Task: estimate the WC result for Ti<sub>3</sub>V<sub>2</sub>N<sub>5</sub> in R-3m, #166 (at 15 GPa) (remark: doubtful).
Answer: average DOS within approximately ±0.2 eV of the Fermi level 0.478 states/eV per atom

Q: What does PBEsol give for ScInN2 in P4/mmm (remark: doubtful)?
A: The ε<sub>s</sub> is 61.0.

When unstrained Ni0.75Pd0.25 (alloy, Fm-3m) is measured, the saturation moment per atom is 0.59 μB.
Q: What does PBE give for PdNi3 in Cmmm (-2.4% biaxial strain in the (100) plane)?
A: The magnetic moment is 0.56 μ_B/atom.

In the lab, unstrained CdTe (F-43m) shows a highest zone-centre phonon of 141 cm⁻¹ (Raman scattering).
Task: estimate the PBE result for cadmium(II) telluride (+1% biaxial strain in the (110) plane, other dimensions held) (remark: without LO-TO splitting).
Answer: top zone-centre optical mode 131 1/cm

Q: What does PBEsol give for KHg<sub>2</sub> in Imma, #74?
A: The average DOS within approximately ±0.2 eV of the Fermi level is 0.519 states/eV per atom.

Task: estimate the PET-OMat-S (machine-learned potential) result for Cu<sub>3</sub>Al<sub>5</sub> in Pmm2, #25.
Answer: atomic volume 14.3 Å³/atom

Task: estimate the MACE-MPA-0 (machine-learned potential) result for ordered Mg<sub>0.5</sub>Cd<sub>0.5</sub>SnO<sub>3</sub> in R3, #146.
Answer: single-crystal elastic constant C44 42.41 GPa, ν (Hill average) 0.316, v<sub>L</sub> (polycrystal) 5.794 km/s, shear sound speed (polycrystalline) 3.008 km/s and Debye temperature from elastic constants 431.8 K

Q: What does PBEsol give for Co<sub>2</sub>Pd<sub>2</sub>Mn in R3m, #160 (-2.4% biaxial strain in the (0001) plane)?
A: The lattice parameter a is 2.604 Å, the cell length c is 31.70 Å, the theoretical density is 10.32 g/cm³, the ⟨d<sub>NN</sub>⟩ is 2.506 Å, the minimum distance from Co to its nearest neighbors is 2.404 Å and the maximum distance from Co to its first-shell neighbors is 2.615 Å.